| Crystal | Symmetry | System | Functional | Theoretical band-gap energy [eV] | lab value |
|---|---|---|---|---|---|
| defect chalcopyrite ZnIn2Te4 | - | - | HSE06 hybrid DFT | 1.7 | band gap = 1.4 eV (roughly, a direct gap, at an unstated temperature, by optical absorption) |
| Hf2CoN | Cmcm | -2.4% axial strain in the [010] direction | HSE06 hybrid DFT | 0.0 | - |
| VNi3 | Fmmm | - | HSE06 hybrid DFT | 0.0 | - |
| HfTiTa8Mo2 | P-1 | - | HSE06 hybrid DFT | 0.0 | - |
| In2SnI4 | C2/m | - | HSE06 hybrid DFT | 1.9 | - |
| MgHgZn3S5 | R3m | on the lattice of CdHgZn3S5 | DD-r2SCANH+SOC | 2.4 | - |
| CaTiPd2 | P4/mmm | - | HSE06 hybrid DFT | 0.0 | - |
| LiSr2AgO4 | P4/mmm | uniaxial ε_[001] = +3%, ε⊥ = 0 | HSEsol | 2.4 | - |
| Ba3HfZr2O9 | P-3m1 | +3.38% shear deformation between [0001] and [11-20] | evGW0@r2SCAN | 5.0 | - |
| InGa2AlP4 | P-42m | +1% biaxial strain in the (001) plane, other dimensions held | DD-r2SCANH | 2.2 | - |
| NaLiSrBr4 | Cm | under 4 GPa pressure | DD-RSH-CAM | 7.1 | - |
| Rb2RuO2Cl4 | I4/mmm | on the lattice of Cs2RuO2Cl4 | HSE06 hybrid DFT | 3.1 | - |
| In2AlN3 | P3m1 | under 10 GPa pressure | B1WC | 1.6 | - |
| Sr2Cu2ZrSe5 | C2/m | - | r2SCAN meta-GGA | 0.2 | - |
| zincblende GaN | F-43m | -3% axial strain in the [111] direction | r2SCAN meta-GGA | 2.1 | unstrained GaN (zincblende, F-43m): band gap = 3.3 eV (0 K, direct) |
| Nb | Fddd | - | HISS | 0.0 | Nb (phase not stated): band gap = 0 eV (a metal, no gap) |